Calculated properties

Formula; Space group; Case; Theory; Remark; Bulk modulus [GPa]; measured
cubic Laves phase NaPt2; -; -; optB88-vdW; -; 129; -
In3Ga3N2As4; Pm; -; MACE-MPA-0 (machine-learned potential); -; 66; -
wurtzite MgTe; P63mc; -; SevenNet-l3i5 (machine-learned potential); -; 31; -
Sn5STe4; I4/mmm; -; PET-OMat-S (machine-learned potential); -; 36; -
Cs2SBr3I3; R3m; -; SevenNet-l3i5 (machine-learned potential); -; 9; -
In4Te2SeS; P3m1; -; PET-OMat-S+D3(BJ) (machine-learned potential); -; 27; -
Li2Mg2CO; R3m; -; PBEsol; -; 78; -
HfZrCrN3; I4mm; -; MACE-MPA-0 (machine-learned potential); -; 241; -
W; Fm-3m; -; MEAM (force field); doubtful: the cell is unstable against strain in DFT; 299; W (bcc, Im-3m): bulk modulus 310 GPa
TaNbC2; C2/c; -; PET-OMAD-S (machine-learned potential); -; 291; -
TaCu; C2/m; -; ADP (force field); doubtful: it relaxed to a cell whose proportions differ from the given one's by over 8%; 209; -
Ta4HfC5; C2/m; -; PET-OMAD-S (machine-learned potential); -; 291; -
Ge7C; Cm; -; PET-OMat-S (machine-learned potential); -; 68; -
Fe6PtNi; P-6m2; -; EAM (force field); -; 142; -
L12 TiPt3; Pm-3m; -; PBEsol; -; 268; -
β-InSe; -; -; r²SCAN+rVV10+SOC; -; 28; InSe (phase not stated): bulk modulus 24 GPa
Mg4SnSe4Te; R3m; -; PET-OMat-S (machine-learned potential); -; 54; -
Na8SeS3; Pm-3m; -; PBE; -; 27; -
BaCaZr2O6; Pmm2; -; rigid-ion Morse (force field); -; 170; -
ScYGaN3; P3m1; -; PBEsol; -; 195; -
B2 ScAl; Pm-3m; -; optB88-vdW; -; 76; -
Zn2SnS3; P-3m1; -; PBEsol; -; 82; -
ReMn2Sn; Fm-3m; -; PET-OMat-S (machine-learned potential); -; 226; -
Cd3Cu3S5Se; Cm; -; PET-OMat-S (machine-learned potential); -; 61; -
h-ScN; P63/mmc; started as wurtzite; PBE; -; 161; ScN (Fm-3m): bulk modulus 221 GPa (powder, synchrotron XRD in a diamond anvil cell to 53.9 GPa)
In2GaAlS6; P-6m2; -; SevenNet-l3i5 (machine-learned potential); -; 75; -
B2NAs; P-6m2; -; LDA; doubtful: the cell is unstable against strain in DFT; 94; -
Co3Cu3Sb2; P-4m2; -; MACE-MPA-0 (machine-learned potential); -; 139; -
SnGe9; Imm2; -; PBE+D3; -; 54; -
HfWSi4; F222; -; PET-MAD-S 1.6 (machine-learned potential); -; 157; -
CdHgS2; P4/mmm; at the lattice parameters of MgHgS2; PET-MAD-S 1.6 (machine-learned potential); -; 92; -
Nb; Im-3m; -; rev-vdW-DF2; -; 177; bulk modulus 170.7 GPa (298 K, ultrasonic pulse superposition)